CsMnCl2F (R3m) was studied in r2SCAN+rVV10, where its E_f equals -2.32 eV per atom.
Gd3SbO3 (C2/m) was studied in r2SCAN, where its density ρ equals 7.88 g/cm3, its energy above the lowest-energy combination of other phases equals 14 meV per atom and its cohesive energy Ec equals 6.33 eV per atom.
In experiments on LiI (Fm-3m), the density is 4.06 g/cm³ (activated scintillator) and the cohesive energy is 130 kcal/mol (heat of vaporization). Within r2SCAN+rVV10, cubic lithium iodide (nonmagnetic calculation) is found to have a density ρ of 4.19 g/cm3 and a cohesive energy Ec of 2.90 eV per atom.
Within r2SCAN+rVV10, CsCrSbAs (I4/mmm) is found to have a density ρ of 4.98 g/cm3, an energy above the lowest-energy combination of other phases of 111 meV per atom, a cohesive energy Ec of 3.00 eV per atom and a density of states at the Fermi energy of 0.43 per eV per atom.
Rb2NaBa2BiI4 (P2/m) was studied in r2SCAN, where its atomic volume equals 48.4 A^3/atom.
Within r2SCAN, GdScBe2Si2 (P-6m2) is found to have a G-modulus of 88.7 GPa and a Young's modulus of elasticity of 205 GPa.
Measurements on SrSO4 (Pnma) find a volume of 12.79 Å³/atom (diffraction). Within PBEsol, at 300 K with vibrations, strontium sulfate (SrSO4) (P6_222) is found to have a PBEsol volume at 300 K including vibrational effects of 16.81 A^3/atom.
Within r2SCAN+D4, C5H2NBrCl4 (P1) is found to have an atomic volume of 18.6 A^3/atom.
Na2ThF6 (P-3) was studied in r2SCAN, where its E_f equals -3.83 eV per atom.
olivine-type Ca2SiSe4 was studied in r2SCANh, where its calculated direct band gap equals 3.50 eV, its density ρ equals 3.55 g/cm3 and its energy above the lowest-energy combination of other phases equals -7 meV per atom.
Within HSE06, Sm3Fe4ThO12 (P1) (remark: 4f moments left out) is found to have a net spin moment of 0.05 μB/atom.
TlFeF4 (P4/mbm) was studied in r2SCAN+U+rVV10, where its E_f equals -2.43 eV per atom.
TlTaWO6 (Ima2) was studied in HSE06, where its net spin moment equals 0.00 μB/atom.
Hf3Ti2Pt3C (P6_3/mcm) (temperature: 1200) was studied in PET-MAD, by classical dynamics at 300 K, where its linear CTE at 300 K (MD, universal potential) equals 9.4 10⁻⁶/K.
Cu3TeS3Cl (R3m) was studied in r2SCAN, where its density ρ equals 4.67 g/cm3, its energy above the lowest-energy combination of other phases equals 23 meV per atom and its cohesive energy Ec equals 3.32 eV per atom.
Within r2SCAN, VRuP (Pnma) is found to have an atomic volume of 13.2 A^3/atom.
Within r2SCAN+rVV10, Hg3Mn2S3 (Cm) is found to have a density ρ of 8.11 g/cm3, a cohesive energy Ec of 2.84 eV per atom and a density of states at the Fermi energy of 0.414 per eV per atom.
LiBa4B3N6 (R3m) was studied in r2SCAN, where its calculated band-gap energy equals 2.62 eV.
ZrTi2Nb (Pmmn) was studied in PBE, where its density ρ equals 6.13 g/cm3, its energy above the lowest-energy combination of other phases equals 68 meV per atom, its cohesive energy Ec equals 5.87 eV per atom and its density of states at the Fermi energy equals 1.16 per eV per atom.
BaRuH8 (I-4m2) was studied in r2SCAN, where its net spin moment equals 0.00 μB/atom.
Within PBEsol+U+V (U and V by linear response), Mn9O8Cl2 (P-4m2) (element: Mn) is found to have a maximum local magnetic moment (PBEsol+U+V) of 4.04 μ_B.
LiBH4 (F-43m) was studied in PBE, where its net spin moment equals 0.00 μB/atom.
Within r2SCAN, CoNiAl2 (P4/mmm) is found to have an incompressibility of 175 GPa.
Chevrel LiMo6Se8 was studied in r2SCAN, where its E_f equals -0.70 eV per atom.
TlYSe2 (P63/mmc) was studied in LDA, where its E_f equals -1.33 eV per atom.
Measurements on FeO (Fm-3m) find an ordered moment of 4.03 μB (for Fe, for the composition Fe₀.₉₉O, at 8 K, by neutron diffraction, on a powder). Within r2SCAN+U, FeO (I41/acd) is found to have a maximum local moment m_max of 3.39 μ_B, a magnetization of 0.00 T and a min(E_non-FM) − EFM of -62 meV per magnetic atom.
BaSbO2Cl (Cmcm) was studied in r2SCAN+rVV10, where its density ρ equals 5.27 g/cm3, its energy above the lowest-energy combination of other phases equals -58 meV per atom and its cohesive energy Ec equals 4.80 eV per atom.
Within r2SCAN+U, MgFe3O2(PO4)2 (C2) is found to have a maximum altermagnetic spin splitting of 0.54 eV, an average altermagnetic spin splitting of 0.198 eV and an energy of the lowest non-altermagnetic order relative to the lowest altermagnetic order of 12.8 meV per magnetic atom.
Within r2SCAN+U, Cr3V5O16 (P1) is found to have an E_f of -2.36 eV per atom.
W2IrB2 (Pnnm) was studied in r2SCAN, where its net spin moment equals 0.00 μB/atom.
Within r2SCAN, NiBe5 (F-43m) is found to have a net spin moment of 0.00 μB/atom.
Within LDA against the same mixture, KOH·2H2O (P4mm) (compare: mixture) is found to have a LDA energy relative to the mixture of competing phases of 9 meV per atom.